- InGa4P2As3 (space group Imm2): PET-MAD-S 1.6 (machine-learned potential) E_form -0.44 eV atom⁻¹
- SrYMg4Co2 (space group Amm2): MACE-MPA-0 (machine-learned potential) E_form 0.04 eV atom⁻¹
- NiBaGe2 (space group #63): r2SCAN+rVV10 E_form -0.49 eV atom⁻¹
- ordered Zn0.5Hg0.5S (space group #11): rev-vdW-DF2 E_form -0.43 eV atom⁻¹
- Ta3BC3 (space group #44): PET-OMat-S (machine-learned potential) E_form -0.13 eV atom⁻¹
- Co5Ag3 (space group #25): MACE-MPA-0 (machine-learned potential) E_form 0.39 eV atom⁻¹
- Co5IrWTa (space group #38): RPA@r2SCAN E_form -0.14 eV atom⁻¹
- CaLiP (space group P63/mmc): SCAN+rVV10 E_form -1.18 eV atom⁻¹
- perovskite MgGeO3 (space group Pnma): DFT (PBEsol) E_form -2.18 eV atom⁻¹; vs measured: MgGeO3 (phase not stated): formation enthalpy -1208.3 kJ/mol, or -2.5046 eV/atom (298 K)
- mercuric chloride (space group #164): PET-MAD-S 1.6 (machine-learned potential) (remark: doubtful: it includes the strain energy of another functional's geometry) E_form -0.75 eV atom⁻¹; vs measured: HgCl2 (Pnma): formation enthalpy -230.1 kJ/mol (298.15 K)
- MoSc2O6 (space group #121): DFT (PBEsol) E_form -2.89 eV atom⁻¹
- AgCu2AlTe4 (space group I-42m): MACE-MPA-0 (machine-learned potential) E_form -0.21 eV atom⁻¹
- ε-Ti2N (space group P42/mnm): SevenNet-l3i5 (machine-learned potential) E_form -1.38 eV atom⁻¹; vs measured: formation enthalpy -397.4 kJ/mol (handbook value quoted as experimental)
- CdCa3O4 (space group #47): DFT (PBEsol) E_form -2.59 eV atom⁻¹
- Ta8Nb (space group #139): PET-OMat-S (machine-learned potential) E_form 0.00 eV atom⁻¹
- ordered Hg0.375Zn0.625S0.875Se0.125 (space group #156): BEEF-vdW (remark: doubtful: it includes the strain energy of another functional's geometry) E_form -0.50 eV atom⁻¹